DFT results

tetragonal Ti2NiLi5 (I4/mmm, no. 139) | r2SCAN | volume: 15.2 Å³/atom
orthorhombic Cd2Pb3Sn3S8 (Pmm2, no. 25), uniaxial strain ε = +0.5% along [100] | r2SCAN | volume: 24.4 Å³/atom
cubic Cs2LiCoC6N6 (Fm-3m, no. 225) | r2SCAN | volume: 17.8 Å³/atom
tetragonal CaTiO3 (I4/mcm), +2.4% uniaxial strain along [100] | PET-OMAD-S (machine-learned potential) | volume: 11.2 Å³/atom [expt.: unstrained CaTiO3 (I4/mcm): volume = 11.76 Å³/atom (298 K, diffraction)]
tetragonal Sr2Zn3Ga4Pb (P-4m2, no. 115) | r2SCAN | volume: 21.9 Å³/atom
Pt2CoNiAl6 (Pm), +3% biaxial strain in the (001) plane | PBEsol | volume: 15.2 Å³/atom
cubic RbCaF3 | PBEsol | volume: 17.5 Å³/atom [expt.: volume = 17.56 Å³/atom (diffraction)]
orthorhombic C2N2S2Se (Pnma, no. 62) | rVV10 | volume: 19.1 Å³/atom [expt.: volume = 20.39 Å³/atom (diffraction)]
orthorhombic CsRb3P2Br10 (Pmm2, no. 25), at a pressure of 0.5 GPa | r²SCAN+D3(BJ) | volume: 34.2 Å³/atom
tetragonal CsNbO3 (P4mm, no. 99) | HSE06 | volume: 18.1 Å³/atom [expt.: CsNbO3 (P21/c): volume = 18.67 Å³/atom (diffraction)]
tetragonal MnNi2Sb (P4/mmm, no. 123) | r2SCAN | volume: 13.8 Å³/atom [expt.: MnNi2Sb (Fm-3m): volume = 13.50 Å³/atom (diffraction)]
tetragonal La2Au4AgSn3 (P-4m2, no. 115) | r2SCAN | volume: 23.9 Å³/atom
AlB2-type TaB2 (P6/mmm, no. 191) | SevenNet-0 (machine-learned potential) | volume: 9.3 Å³/atom [expt.: volume = 8.81 Å³/atom (diffraction)]
hexagonal Zr2NiSbP (P63/mmc, no. 194), biaxial ε∥ = +2.4%, (0001) plane | PBEsol | volume: 18.3 Å³/atom
orthorhombic Co2PtAl4 (Imm2, no. 44) | MACE-MPA-0 (machine-learned potential) | volume: 13.7 Å³/atom
triclinic C10H24Cu2N4O8 (P-1, no. 2), at a pressure of 2 GPa | rVV10 (remark: not the ground state; doubtful) | volume: 7.8 Å³/atom [expt.: C10H24Cu2N4O8 (P-1) at ambient pressure: volume = 8.57 Å³/atom (123 K, diffraction)]
hexagonal Cu10AlPt (P-62m, no. 189) | vdW-DF-cx | volume: 11.9 Å³/atom
rhombohedral Hf2GaC (R3m, no. 160), at a pressure of 2 GPa | HSE06 | volume: 16.2 Å³/atom
hexagonal Ti4InN2S (P-6m2, no. 187) | PET-OMat-S (machine-learned potential) | volume: 13.4 Å³/atom
AlB2-type MoB2, biaxial ε∥ = +3%, (11-20) plane | r2SCAN | volume: 9.1 Å³/atom [expt.: unstrained MoB2 (P6/mmm): volume = 8.14 Å³/atom (diffraction)]
monoclinic Mo3S4Se2 (Cm, no. 8) | GFN1-xTB (tight binding) (remark: doubtful: it relaxed to a cell whose proportions differ from the given one's by over 8%) | volume: 18.4 Å³/atom
monoclinic TaNiSi3 (P2/m, no. 10) | HSE06 | volume: 14.0 Å³/atom
Ca3MgFe2O9 (P-3m1) | r2SCAN | volume: 10.6 Å³/atom
Hf3ZrSb2As2 (P3m1) | PET-MAD-S 1.6 (machine-learned potential) | volume: 21.8 Å³/atom